DFT results

Al$_2$NiRu$_2$Ti [Cmmm] by optB86b-vdW → density of states within about 0.2 eV of the Fermi level 0.234 states/eV per atom
Cu$_4$Ge$_2$Ti$_3$ [P-62m] by LDA → density of states within about 0.2 eV of the Fermi level 0.480 states/eV per atom
Ca2AgSb [Fm-3m] by r2SCAN → volume 27 Å³/atom
CdNaSe$_2$Tl [C2/m] by r2SCAN → lowest optical phonon at the zone centre (negative if imaginary) 29.25 cm⁻¹
AgCuFrPo$_2$ [I-4m2] by r2SCAN → formation energy -0.3 eV/atom
AlCuSc$_4$Te$_8$ [P-42m] by HSE06 → formation energy -0.9 eV/atom
BLuS$_3$ [C2/m] by PBEsol → lowest optical phonon at the zone centre (negative if imaginary) 80.82 cm⁻¹, mean electronic relative permittivity 8.105, long-wavelength refractive index (mean over directions) 2.847
LiRh$_6$Si$_4$ [P-6m2] by r2SCAN → volume 14 Å³/atom
V3Ni2 [I4/mmm], +1% uniaxial strain along [001] by LDA → density of states within about 0.2 eV of the Fermi level 0.919 states/eV per atom
Ag$_2$Al$_2$La [I4/mmm], pressure: 6 GPa by PET-OMAD-S (machine-learned potential) (remark: doubtful: it relaxed to a cell whose proportions differ from the given one's by over 8%; without LO-TO splitting) → highest zone-center phonon 378 cm-1
BiS$_3$Sc [P2$_1$/m], lattice parameters set to BiInS$_3$ values by LDA → computed smallest direct gap 1.403 eV
GeN$_2$OSi [Cm], biaxial ε$_∥$ = +1%, (001) plane by TASK → computed band gap 5.3 eV
Cs$_2$Ga$_2$SeTe$_3$ [C2] by PBE0+SOC → computed band gap 2.7 eV
AgF$_6$HfRb [P312] by PBEsol → shear modulus (Hill average) 6.76 GPa, Young's modulus (Hill average) 18.31 GPa, elastic constant C11 39.04 GPa, elastic constant C12 28.28 GPa, elastic constant C13 14.92 GPa
AlInN$_3$Sc [P3m1], [1-100] axis strained uniaxially by -0.75% by PET-MAD-S 1.6 (machine-learned potential) → volume 11 Å³/atom
InZn2Sn [Fm-3m] by WC → density of states within about 0.2 eV of the Fermi level 0.434 states/eV per atom
Mo$_2$NiRu$_3$ [P-6m2] by PBEsol → density of states within about 0.2 eV of the Fermi level 1.147 states/eV per atom, spin polarisation near the Fermi level -9.58 %, shear modulus (Hill average) 117.6 GPa, Young's modulus (Hill average) 310.1 GPa, elastic constant C11 439.5 GPa, elastic constant C12 220.9 GPa
potassium tantalate [Cmmm] by LDA → volume 13 Å³/atom [measured: KTaO3 (Pm-3m): volume = 12.69 Å³/atom (298 K, diffraction)]
GaIr$_7$ [Fm-3m] by PBEsol+SOC (remark: doubtful: it includes the strain energy of another functional's geometry) → formation energy -0.1 eV/atom
NaYIn2I6 [R3] by r2SCAN → computed band gap 3.0 eV
MoPdTi$_2$ [P4/mmm] by EAM (force field) → elastic constant C44 91.91 GPa, Poisson's ratio (Hill average) 0.340, longitudinal speed of sound in a polycrystal 5.599 km/s, transverse speed of sound in a polycrystal 2.756 km/s, elastic Debye temperature 360.7 K
S$_2$Sc$_2$Se [Immm], [001] axis strained uniaxially by +1% by r2SCAN → energy relative to the unstrained cell 0.421 meV/atom, uniaxial stress, positive in tension 0.697 GPa
BiInO$_8$Ta$_2$ [P-1] by PBEsol → formation energy -2.3 eV/atom
CuGeP$_3$Si [Cm] by PBEsol → lowest optical phonon at the zone centre (negative if imaginary) 78.66 cm⁻¹, mean lattice thermal conductivity at 300 K 28.83 W/(m K), mean lattice thermal conductivity at 300 K with a single isotope of each element 29.72 W/(m K)
NTi$_2$Zn MAX phase by HISS (remark: without LO-TO splitting) → highest zone-center phonon 633 cm-1
AuAg4 [Immm] by PBEsol → density of states within about 0.2 eV of the Fermi level 0.241 states/eV per atom, shear modulus (Hill average) 35.35 GPa, Young's modulus (Hill average) 97.24 GPa, Poisson's ratio (Hill average) 0.376, longitudinal speed of sound in a polycrystal 3.767 km/s, transverse speed of sound in a polycrystal 1.681 km/s
TiCuAl4 [P4/mmm] by r2SCAN+SOC → volume 18 Å³/atom
AlGa$_2$N$_4$Y [I-4] by PBEsol → hole mass (harmonic mean over directions) 1.741 m_e, shear modulus (Hill average) 58.16 GPa, Young's modulus (Hill average) 156.0 GPa, elastic constant C11 224.9 GPa, elastic constant C12 132.8 GPa
C$_3$CrTiW [P3m1], lattice parameters set to TiWTaC$_3$ values by optB88-vdW → density of states within about 0.2 eV of the Fermi level 0.403 states/eV per atom, spin polarisation near the Fermi level 12.85 %, largest spin moment on one atom 2.144 μB
Mg$_3$Se$_4$Zn [Cmmm] by SevenNet-0 (machine-learned potential) → shear modulus (Hill average) 28.25 GPa, Young's modulus (Hill average) 74.41 GPa, Poisson's ratio (Hill average) 0.317, longitudinal speed of sound in a polycrystal 4.804 km/s, transverse speed of sound in a polycrystal 2.486 km/s, elastic Debye temperature 302.1 K
Ge$_3$Pt$_2$S$_2$Se$_3$ [R3m], pressure: 0.5 GPa by PBEsol → density of states within about 0.2 eV of the Fermi level 0.399 states/eV per atom
BaPtInSn2 [Imm2], -0.8% biaxial strain in the (001) plane by r2SCAN → volume 27 Å³/atom